compound  symmetry  system  functional  remark  result  lab value
FePTe3  -  sheet, +1% uniaxial strain in its plane, at right angles to a shortest lattice vector  LDA  -  ionization potential (IP) 4.9 eV  -
sillimanite (Al2SiO5)  -  biaxially strained by +1.6% in the (100) plane, cell otherwise fixed  PBEsol  -  hole conductivity effective mass (directional harmonic mean) 2.430 m_e; ΔE vs. the undeformed cell 6.486 meV/atom; average in-plane stress (tensile positive) 6.433 GPa  -
orthorhombic NbTiO4  Cmmm, #65  -  PBE  -  ΔEf -2.8 eV per atom  -
In2SeS  P-6m2  -  HSE06@PBE  -  calculated band-gap energy 1.2 eV  -
Sb4S3SeTe2  -  sheet, +1% uniaxial strain along a shortest lattice vector  SCAN  doubtful  ionization potential (IP) 5.3 eV  -
CsCl-type CaHg  -  -  PBE  -  V/N 27 Å3/atom  -
orthorhombic In2AlN3  Cmc21, #36  biaxial ε∥ = +0.75%, (100) plane  PBEsol  -  V/N 14 Å3/atom  -
alpha-GeSe  Pnma, #62  -  rSCAN  -  effective mass of electrons 0.25 m_e  -
α-cristobalite SiO2  -  -1% [110] uniaxial strain  PBE  -  average transverse strain -0.006 %  -
hexagonal Ge3C  P-6m2, #187  -  PBE  without LO-TO splitting  maximum zone-center phonon frequency (no LO-TO splitting) 769 cm-1  -
rhombohedral CdSnO3  R32, #155  biaxial ε∥ = -3%, (0001) plane  r2SCAN  -  effective mass of electrons 0.20 m_e  -
rhombohedral CdZn4Se5  R3m, #160  biaxial ε∥ = -1.5%, (0001) plane  WC  -  calculated min. direct gap 0.914 eV  Cd0.2Zn0.8Se (alloy, zincblende, F-43m): band gap = 2.37 eV (film, 300 K, spectroscopic ellipsometry)